Computed values

CdTlAsSe (R3m) / DFT-PBEsol (remark: without LO-TO splitting) / highest optical phonon frequency at Γ: 189 cm⁻¹
Ca2SnSe2S (Imm2), +2.25% biaxial strain in the (001) plane / TASK / theoretical VBM–CBM gap: 1.9 eV
AlIn3PAs3 (Cm) / DFT-HSE06 / near-Fermi-level density of states (DOS, window half-width ≈ 0.4 eV): 0.382 states/eV per atom / mixing energy relative to In4PAs3 and Al4PAs3 in the C2/m structure: 16.78 meV/atom
BaLaNO (R3m), +1% biaxial strain in the (10-10) plane / DFT-r2SCAN / average volume per atom: 20 Å^3/atom
Na3InP2 (Ibam), -3% biaxial strain in the (001) plane, other dimensions held / DFT-PBEsol / E_strained − E_unstrained: 7.362 meV/atom / average in-plane stress (σxx + σyy)/2 (tensile > 0): -1.677 GPa
Ag3AuS2 (R32) / DFT-PBEsol (remark: without LO-TO splitting) / highest optical phonon frequency at Γ: 344 cm⁻¹
Hf2ZrMoC4 (Pmmm) / DFT-PBEsol / Voigt–Reuss–Hill shear modulus: 191.3 GPa / Hill Young's modulus EH: 464.5 GPa / νH: 0.214 / polycrystalline longitudinal elastic wave velocity vl: 7.082 km/s / speed of sound (shear waves, polycrystal): 4.272 km/s / elastic Debye temperature θD: 619.0 K
Zr2CrPt (Cmmm) / MS1 / net magnetic moment μ: 0.1 μB/atom
BaRh2P2 (I4/mmm) / DFT-PBEsol / unit-cell edge length a: 3.905 Å / unit-cell parameter c: 12.56 Å / volumetric mass density: 7.024 g/cm^3 / mean nearest-neighbor separation: 2.535 Å; vs experiment: a = 3.931, c = 12.574 Å (ThCr2Si2-type tetragonal, single crystal, single-crystal X-ray diffraction)
MoSi2-type Au2Al (I4/mmm), +2% biaxial strain in the (110) plane / DFT (LDA) / average volume per atom: 16 Å^3/atom
Mg2V2I3Br5 (Cm) / vdW-DF-cx (remark: not the ground state) / max. atomic spin moment ms: 2.612 μB
Sn5S2Se2Te (R3m), +1.2% biaxial strain in the (10-10) plane / PET-OMat-S (machine-learned potential) / E_strained − E_unstrained: 1.009 meV/atom / average in-plane stress (σxx + σyy)/2 (tensile > 0): 0.505 GPa
La4N2Te3 (C2/c) / DFT-PBEsol / average volume per atom: 28 Å^3/atom
AgAl3As2Te2 (P-4m2), +1.6% biaxial strain in the (100) plane / DFT-PBEsol (remark: without LO-TO splitting) / highest optical phonon frequency at Γ: 363 cm⁻¹
L11-ordered AuCu / PET-OMAD-S (machine-learned potential) / heat of formation: 0.0 eV atom⁻¹; vs experiment: AuCu (phase not stated): formation enthalpy = -4.46 kcal/mol, or -0.0967 eV/atom (298.15 K)
InAl2N3 (P3m1), +0.75% biaxial strain in the (10-10) plane / DFT-r2SCAN / unit-cell parameter c: 16.05 Å / volumetric mass density: 4.793 g/cm^3 / mean nearest-neighbor separation: 1.927 Å / shortest center-to-vertex distance in the In coordination polyhedron: 2.082 Å / first-shell In bond distance (max.): 2.200 Å / strain along the (10-10) plane normal: -0.517 %
Y3Si2 (P4/mbm) / DFT-PBEsol / minimum optical phonon frequency ω_min at the Γ point (imaginary modes negative): 92.08 cm⁻¹ / phonon-limited basal-plane resistivity at 300 K: 80.80 micro-ohm cm / c-axis resistivity due to electron-phonon scattering at 300 K: 94.41 micro-ohm cm / electron-phonon mass enhancement parameter λ: 0.516 / electronic MFP λe (T = 300 K): 2.563 nm
SbSBr (C2/m), at 8 GPa / r²SCAN+D3(BJ) / minimum optical phonon frequency ω_min at the Γ point (imaginary modes negative): 63.30 cm⁻¹
HfCu6Ga (P4/mmm) / MS0 (remark: doubtful: it includes the strain energy of another functional's geometry) / heat of formation: 0.0 eV atom⁻¹
V6CuAu (Pm-3) / DFT-PBEsol / theoretical VBM–CBM gap: 0.0 eV
Sb2SSeTe (P21/m), +2% biaxial strain in the (010) plane / HSEsol / theoretical VBM–CBM gap: 0.6 eV
Mg4Nb2Pd3Au3 (I4/mmm) / DFT-r2SCAN (remark: doubtful: the cell and its end members may not have kept one structure) / mixing energy relative to Mg2NbPd3 and Mg2NbAu3 in the P4/mmm structure: 3.977 meV/atom
SrGa4O7 (C2/c), -0.8% uniaxial strain along [001] / DFT-r2SCAN / average volume per atom: 14 Å^3/atom; vs experiment: unstrained SrGa4O7 (C2/c): volume = 14.11 Å³/atom (diffraction)
CaMg2In2N4 (Cm) / AK13 / orientationally averaged electronic relative permittivity εr,∞: 6.283 / mean long-wavelength refractive index: 2.506
NbW (Cmmm) / DFT-r2SCAN / unit-cell edge length a: 3.217 Å / unit-cell edge length b: 4.558 Å / unit-cell parameter c: 4.569 Å / volumetric mass density: 13.72 g/cm^3 / mean nearest-neighbor separation: 2.790 Å / shortest center-to-vertex distance in the Nb coordination polyhedron: 2.790 Å
AlAsO4 (Cmmm) / PET-OMAD-S (machine-learned potential) / average volume per atom: 9 Å^3/atom; vs experiment: AlAsO4 (P3121): volume = 13.61 Å³/atom (173 K, diffraction)
Ca3MgC6 (Pm) / DFT-PBEsol / mh* (harmonic average over directions): 1.195 m_0 / Voigt–Reuss–Hill shear modulus: 18.80 GPa / Hill Young's modulus EH: 51.78 GPa / maximum zone-centre phonon frequency ω_max of the modelled cell: 1734 cm⁻¹ / νH: 0.377 / polycrystalline longitudinal elastic wave velocity vl: 6.399 km/s
Ru3Ir (Pmm2) / DFT-HSE06 (remark: doubtful: it includes the strain energy of another functional's geometry) / heat of formation: 0.0 eV atom⁻¹
S (C2221) / DFT (LDA) (remark: without LO-TO splitting) / highest optical phonon frequency at Γ: 551 cm⁻¹; vs experiment: S (orthorhombic (rhombic), Fddd): highest zone-centre phonon = 473 cm⁻¹ (polycrystal, 300 K, Raman-active Ag internal mode, Raman scattering)
Si4GeSn3 (Pmm2) / DFT-PBEsol / near-Fermi-level density of states (DOS, window half-width ≈ 0.2 eV): 0.048 states/eV per atom
CuAgZnSiSTe3 (P1), +1.6% biaxial strain in the (001) plane, other dimensions held / MACE-MPA-0 (machine-learned potential) / minimum optical phonon frequency ω_min at the Γ point (imaginary modes negative): 45.06 cm⁻¹
CdHgZn2S4 (I-42m) / DFT-r2SCAN / minimum optical phonon frequency ω_min at the Γ point (imaginary modes negative): 48.83 cm⁻¹ / orientationally averaged electronic relative permittivity εr,∞: 6.177 / mean long-wavelength refractive index: 2.485